First-principles data

Compound; Space group; System; lab value; Theory; Remark; Result
rhombohedral Ti7In4; R-3m, #166; under uniaxial strain of -0.5% in the [0001] direction; -; BEEF-vdW; doubtful; magnetic moment 0.13 Bohr magnetons per atom
monoclinic C8H6N2S6; P21/c, #14; at a pressure of 1.5 GPa; C8H6N2S6 (P21/c): a = 4.046, b = 9.986, c = 14.858 Å (single crystal, 150 K, single-crystal X-ray diffraction, on the paper's own axes); r2SCAN+D3(BJ); -; "lattice parameter a 3.786 angstrom; unit-cell parameter b 9.712 angstrom; unit-cell parameter c 14.69 angstrom; theoretical density 1.993 g/cc; mean nearest-neighbour distance 1.350 angstrom; shortest C–X distance (X in the first shell) 1.084 angstrom"
tetragonal Pb2B2SiO7; P-421m, #113; -; -; SevenNet-0 (machine-learned potential); -; incompressibility 131 GPa
orthorhombic TiCo2NiAl2; Amm2, #38; -; -; PET-OMat-S (machine-learned potential); without LO-TO splitting; maximum zone-center phonon frequency (no LO-TO splitting) 341 cm-1
monoclinic In2AlSb3; C2/m, #12; -; -; PET-OMAD-S (machine-learned potential); -; formation energy per atom 0.02 eV/atom
tetragonal BaCaMnCoO5; I4/mmm, #139; under uniaxial strain of +1% in the [001] direction; -; MACE-MPA-0 (machine-learned potential); -; "strain energy Es 0.493 meV/atom; uniaxial stress (tension positive) 1.198 GPa"
Ti4N3; I4/mmm; -; -; r²SCAN; -; "reflectivity R(λ = 589 nm) 56.37 %; index of refraction at 589 nm 2.576; k (589 nm) 3.290; index of refraction at 193 nm 2.022; k (193 nm) 1.727"
monoclinic cobalt diselenide; C2/m, #12; at a pressure of 6 GPa; CoSe2 (Pa-3) at ambient pressure: band gap 0 eV (a metal, no gap); r2SCAN+rVV10; -; calculated energy gap 0.00 eV
trigonal indium suboxide; P-3m1, #164; -; -; BLYP; doubtful: it relaxed to a cell whose proportions differ from the given one's by over 8%; volume per atom 31.7 Å3/atom
cubic magnesium oxide; Pm-3m, #221; at a pressure of 8 GPa; -; GGA-PBEsol; -; electron band mass 0.30 m0
rhombohedral C5As4; R3c, #161; -; -; HSE06+D3(BJ); -; calculated energy gap 2.66 eV
tetragonal V4WIr5; P4/mmm, #123; -; -; GGA-PBEsol; -; volume per atom 13.7 Å3/atom
hexagonal CsTaBr3; P63/mmc, #194; -; -; GGA-PBEsol; -; formation energy per atom -1.10 eV/atom
tetragonal Ag3InAl2Se6; I-4, #82; at a pressure of 4 GPa; -; GGA-PBEsol; -; calculated energy gap 0.79 eV
triclinic Mo2VTe4; P-1, #2; -; -; GGA-PBEsol; -; volume per atom 21.4 Å3/atom
tetragonal Hf5IrGa2; I4/mmm, #139; -; -; r²SCAN; -; formation energy per atom -0.40 eV/atom
GeTeSe; P-3m1; -; -; rev-vdW-DF2; -; volume per atom 24.9 Å3/atom
Tl5Br4I; C2/m; -1.5% biaxial strain in the (001) plane; -; GGA-PBEsol; -; volume per atom 35.8 Å3/atom
rhombohedral CsCrTe2; R3m, #160; +1% equibiaxial strain in (0001), other strain components zero; -; DD-r2SCANH; -; max. atomic spin moment ms 3.428 Bohr magnetons
monoclinic AgZnSbSe2; P21/m, #11; -; -; WC; -; calculated energy gap 0.00 eV
AsTe; Fm-3m; -0.5% uniaxial strain along [001]; -; LDA; -; volume per atom 25.3 Å3/atom
AuAgCl6; P312; at 1 GPa; -; r²SCAN; -; volume per atom 22.9 Å3/atom
cubic Ag7In; Fm-3m, #225; -; -; r²SCAN; -; incompressibility 99 GPa
tetragonal KBa2PtO6; P4/mmm, #123; -; -; r²SCAN; doubtful; DOS within ~0.2 eV of EF 1.117 states/eV per atom
monoclinic C4Se6; P21/c, #14; -; -; HSE06+D3(BJ); doubtful; electron band mass 1.40 m0
coesite (silica); C2/c, #15; (100) plane strained biaxially by -2%; -; mBJ; -; directionally averaged hole effective mass (harmonic mean) 3.572 m0
monoclinic Mn3Fe9NiPd2; Cm, #8; in the unit cell of Mn3Fe9Co2Ni; -; r²SCAN; -; magnetic moment 2.50 Bohr magnetons per atom
orthorhombic Er211; Immm, #71; -; BaEr2CuO5 (Pnma): volume 13.40 Å³/atom (diffraction); PET-OMat-S (machine-learned potential); -; volume per atom 13.8 Å3/atom
tetragonal NbCo2Al5; I4/mmm, #139; -; -; GGA-PBEsol; -; "theoretical density 5.316 g/cc; mean nearest-neighbour distance 2.472 angstrom; lattice parameter a 3.887 angstrom; unit-cell parameter c 14.30 angstrom; mean Nb-site bond distance (CN = 12) 2.828 angstrom"
orthorhombic IrSeBr; Pmmn, #59; -; -; r2SCAN+D3(BJ); -; "theoretical density 8.356 g/cc; mean nearest-neighbour distance 2.479 angstrom; lattice parameter a 3.701 angstrom; unit-cell parameter b 4.877 angstrom; unit-cell parameter c 7.731 angstrom; mean Se-site bond distance (CN = 4) 2.472 angstrom"
Ru2RhNi2Ga5; R-3m; -1% uniaxial strain along [0001]; -; r²SCAN; -; "DOS within ~0.2 eV of EF 0.382 states/eV per atom; strain energy Es 1.018 meV/atom; uniaxial stress (tension positive) -2.505 GPa"
triclinic C6Al2Cl10N2S4; P-1, #2; under uniaxial strain of +2% in the [001] direction; unstrained C6Al2Cl10N2S4 (P-1): volume 22.63 Å³/atom (293 K, diffraction); r2SCAN+D4; -; volume per atom 22.0 Å3/atom